{"compound": "HgMoN₂", "space_group": "P6₃mc, no. 186", "method": "DFT-r2SCAN", "atomic volume [Å³ per atom]": 12}
{"compound": "CsKHfF₆", "space_group": "P312, no. 149", "method": "rev-vdW-DF2", "atomic volume [Å³ per atom]": 23}
{"compound": "Ta₄CP", "space_group": "C2/m, no. 12", "method": "SevenNet-0 (machine-learned potential)", "remark": "doubtful: it relaxed to a cell whose proportions differ from the given one's by over 8%", "atomic volume [Å³ per atom]": 16}
{"compound": "CdHg₂Te₃", "space_group": "Cmc2₁, no. 36", "method": "DFT-HSE06", "atomic volume [Å³ per atom]": 35}
{"compound": "Sr₂Li₂CoO₂S₂", "space_group": "I4/mmm, no. 139", "system": "-0.75% uniaxial strain along [001]", "method": "DFT-r2SCAN", "atomic volume [Å³ per atom]": 16}
{"compound": "Ta₆IrPd", "space_group": "I4/mmm, no. 139", "method": "rVV10", "atomic volume [Å³ per atom]": 18}
{"compound": "Na₂LaScTe₄", "space_group": "P2/m, no. 10", "method": "DFT-r2SCAN", "atomic volume [Å³ per atom]": 32}
{"compound": "NaInSiO₄", "space_group": "I4̄, no. 82", "method": "SevenNet-l3i5+D3(BJ) (machine-learned potential)", "atomic volume [Å³ per atom]": 15}
{"compound": "NbPd₂", "space_group": "Immm, no. 71", "method": "DFT-HSE06", "atomic volume [Å³ per atom]": 15}
{"compound": "AsNO", "space_group": "I2₁2₁2₁, no. 24", "method": "HSEsol", "atomic volume [Å³ per atom]": 15}
{"compound": "Mg₃ZnO₄", "space_group": "C2/m, no. 12", "method": "DFT-r2SCAN", "atomic volume [Å³ per atom]": 9}
{"compound": "BeZnTe₂", "space_group": "P4̄m2, no. 115", "method": "r²SCAN+D3(BJ)-ATM", "atomic volume [Å³ per atom]": 25}
{"compound": "Al₄NP₃", "space_group": "P3m1, no. 156", "method": "GFN1-xTB (tight binding)", "atomic volume [Å³ per atom]": 19}
{"compound": "Al3PAs2", "space_group": "I-4m2", "system": "at 1 GPa", "method": "GFN1-xTB (tight binding)", "atomic volume [Å³ per atom]": 21}
{"compound": "Sr₃AsClBr₂", "space_group": "P4/mmm, no. 123", "method": "DFT-HSE06", "atomic volume [Å³ per atom]": 34}
{"compound": "LaTlO₃", "space_group": "P6₃/mmc, no. 194", "method": "SevenNet-0 (machine-learned potential)", "atomic volume [Å³ per atom]": 17}
{"compound": "TiNbRu₃Ga", "space_group": "Amm2, no. 38", "system": "-3% uniaxial strain along [001]", "method": "DFT-PBEsol", "atomic volume [Å³ per atom]": 14}
{"compound": "Ba₄P₂O", "space_group": "Cmce, no. 64", "system": "-0.5% biaxial strain in the (001) plane", "method": "DFT-PBEsol", "atomic volume [Å³ per atom]": 30}
{"compound": "SrPt3Al2", "space_group": "P6/mmm", "measured": "volume 18.02 Å³/atom (293 K, diffraction)", "method": "DFT-PBEsol", "atomic volume [Å³ per atom]": 18}
{"compound": "RbTlS", "space_group": "P3m1, no. 156", "method": "DFT-PBEsol", "atomic volume [Å³ per atom]": 33}
{"compound": "TiRuAl₂", "space_group": "F4̄3m, no. 216", "system": "at 4 GPa", "method": "DFT-r2SCAN", "atomic volume [Å³ per atom]": 14}
{"compound": "MgCdTe₂", "space_group": "P4/mmm, no. 123", "method": "vdW-DF3-opt2", "atomic volume [Å³ per atom]": 27}
{"compound": "ZnV₂Te₄", "space_group": "C2/m, no. 12", "method": "DFT-HSE06", "atomic volume [Å³ per atom]": 25}
{"compound": "Na2TaBiO6", "space_group": "R3", "system": "at 4 GPa", "method": "DFT-PBEsol", "atomic volume [Å³ per atom]": 12}
{"compound": "Pb2SeS", "space_group": "P4/mmm", "method": "DFT (LDA)", "atomic volume [Å³ per atom]": 26}
{"compound": "La2InTe", "space_group": "P4/mmm", "method": "PET-OMat-S (machine-learned potential)", "atomic volume [Å³ per atom]": 35}
{"compound": "TaMnIr₂", "space_group": "P4/mmm, no. 123", "method": "DFT-HSE06", "remark": "doubtful: it relaxed to a cell whose proportions differ from the given one's by over 8%", "atomic volume [Å³ per atom]": 15}
{"compound": "Hf₄N", "space_group": "Pm3̄m, no. 221", "system": "-2.25% uniaxial strain along [001]", "method": "DFT-PBEsol", "atomic volume [Å³ per atom]": 17}
{"compound": "L12 VRh₃", "measured": "volume 13.55 Å³/atom (diffraction)", "method": "DFT-r2SCAN", "atomic volume [Å³ per atom]": 13}
{"compound": "LaSc2Ga3", "space_group": "P4/mmm", "method": "DFT-r2SCAN", "atomic volume [Å³ per atom]": 21}
{"compound": "Cu₃NbSeTe₃", "space_group": "R3m, no. 160", "method": "DFT-PBEsol", "atomic volume [Å³ per atom]": 24}
{"compound": "SrIrZn", "space_group": "P6̄m2, no. 187", "method": "AM05", "atomic volume [Å³ per atom]": 22}